With PET-OMat-S (machine-learned potential), we obtain for ordered MgS0.2Te0.8 (No. 160) a volume of 32.1 A^3/atom.
With GGA-PBEsol, we obtain for Co3Al2Ge2 (No. 71) a volume of 12.6 A^3/atom.
With r²SCAN, we obtain for CsBe4P3 (P4/mmm) (+2% uniaxial strain along [100], other dimensions held) a min. optical phonon freq. at Γ (imag. as negative) of 69.65 cm^-1.
With GFN1-xTB (tight binding), we obtain for diamond cubic Sn (-2.4% biaxial strain parallel to (001)) a strain energy of 7.216 meV/atom and an average in-plane normal stress (+ tensile, − compressive) of -1.392 GPa.
With GGA-PBEsol, we obtain for AlGaTe3 (No. 9) a min. optical phonon freq. at Γ (imag. as negative) of 29.89 cm^-1.
With HSE, we obtain for ZrAgIn2 (P4/mmm) a Debye temperature ΘD from the average sound velocity of 291.9 K.
Calculations on K4GaBr5 (No. 79) with r²SCAN yield a me* of 0.63 m₀.
With DFT-LDA, we obtain for MgBiO3 (No. 148) (+2% biaxial strain parallel to (10-10)) a theoretical bandgap energy of 0.46 eV.
Calculations on NaO (No. 194) with GGA-PBEsol yield a volume of 12.4 A^3/atom. Measurements on NaO (P-62m) find a volume of 12.48 Å³/atom (diffraction).
Calculations on L12-ordered CoPt3 (+3% biaxial strain parallel to (001)) with HSE yield a DOS within ~0.2 eV of EF of 0.486 states/eV per atom, a spin polarization near the Fermi level of -9.21 %, a maximum local spin moment of 2.515 μ_B, a strain energy of 15.00 meV/atom and an average in-plane normal stress (+ tensile, − compressive) of 5.904 GPa. In the lab, unstrained CoPt3 (Pm-3m) shows an ordered moment of 1.64 μB (for Co, polarized neutron diffraction).
Calculations on CoPt8 (No. 139) (+1.5% biaxial strain parallel to (001)) with DFT-LDA yield a theoretical bandgap energy of 0.00 eV.
Calculations on ZrSnSSe3 (No. 8) with r2SCAN+rVV10 yield a ΔHf of -1.08 eV atom⁻¹.
With GGA-PBEsol, we obtain for Hf2GaSi3 (No. 166) (same cell size and shape as Hf2GaAl3) a ρ × λ parallel to the c axis of 13.47 10⁻¹⁶ Ω m².
Calculations on HfSn4S6Se4 (No. 156) (+1.5% biaxial strain parallel to (0001)) with rVV10 (remark: without LO-TO splitting) yield a highest-frequency Γ mode without LO–TO splitting of 310 cm^-1.
With PET-OMat-S (machine-learned potential), we obtain for CaMgLaGa (No. 216) a min. optical phonon freq. at Γ (imag. as negative) of 95.37 cm^-1.
With B1WC, we obtain for chalcopyrite CuInSe2 (No. 122) a theoretical lowest direct band-gap energy E_dir of 0.731 eV. Experimentally, CuInSe2 (I-42d) has a band gap of 1.04 eV (chalcopyrite).
Calculations on WPt3 (No. 221) with MACE-MPA-0 (machine-learned potential) yield a min. optical phonon freq. at Γ (imag. as negative) of 90.28 cm^-1.
Calculations on BaLuO6I (No. 149) with MACE-MPA-0 (machine-learned potential) yield a volume of 17.1 A^3/atom.
With PBEsol+D3(BJ)+SOC, we obtain for CsRbLiAlH6 (No. 156) (remark: doubtful: it includes the strain energy of another functional's geometry) a ΔHf of -0.35 eV atom⁻¹.
Calculations on GaMoO4F (P4/nmm) (at 12 GPa) with r²SCAN (remark: without LO-TO splitting) yield a highest-frequency Γ mode without LO–TO splitting of 1052 cm^-1.
Calculations on In2AlNAs2 (P3m1) with PET-MAD-S 1.6 (machine-learned potential) yield a min. optical phonon freq. at Γ (imag. as negative) of 41.52 cm^-1.
With r2SCAN+rVV10, we obtain for K2MnCl4Br2 (No. 139) ((001) in-plane biaxial strain of +2.4%, no out-of-plane cell relaxation) a total magnetic moment per atom of 0.33 μB/atom.
With rev-vdW-DF2, we obtain for Ba2SnPbO6 (No. 225) a Debye temperature ΘD from the average sound velocity of 433.8 K.
Calculations on Cs2MgI3Cl (Immm) with PBEsol+D3(BJ) yield a ΔHf of -2.00 eV atom⁻¹.